Calculations on B7N4P3 in I-4m2 with GFN1-xTB (tight binding) yield an elastic constant C33 of 492.0 GPa, an elastic constant C44 of 232.7 GPa, a Poisson's ratio (Hill average) of 0.184, a Vickers hardness (empirical estimate) of 31.41 GPa, a longitudinal speed of sound in a polycrystal of 12.92 km/s and a transverse speed of sound in a polycrystal of 8.040 km/s. With r²SCAN, we obtain for tetragonal Al2LaSi2 in I4/mmm a density of 4.296 g/cm³, a mean distance to the nearest neighbour of 2.685 Å, a lattice constant a of 4.145 Å, a lattice constant c of 11.20 Å and a mean distance from the Si site to its 5 nearest neighbours of 2.567 Å. Calculations on orthorhombic Au2SbTe in Amm2 with r²SCAN yield a volume of 24.6 Å³ per atom. Calculations on tetragonal CdF4Tl2 in I4/mmm (using the Tl2ZnF4 cell parameters) with r²SCAN (remark: without LO-TO splitting) yield a highest zone-center phonon frequency of 657 cm⁻¹. With HSE06, we obtain for monoclinic GeLi2O3 in Cc a theoretical band gap of 5.41 eV. Experiment gives GeLi2O3 (Cmc21) an optical gap of 6.0 eV. Calculations on rhombohedral BiHf2NaO6 in R3 ([11-20] axis strained uniaxially by +3%) with TASK yield a theoretical smallest direct gap of 4.692 eV. With r²SCAN, we obtain for monoclinic Cd2Pb4SSe5 in C2/m a mean distance from S to its 6 nearest neighbours of 2.946 Å and a mean distance from Se to its 6 nearest neighbours of 3.011 Å. With DD-PBE0, we obtain for rhombohedral CsI6In2Y in R3 a theoretical band gap of 3.64 eV.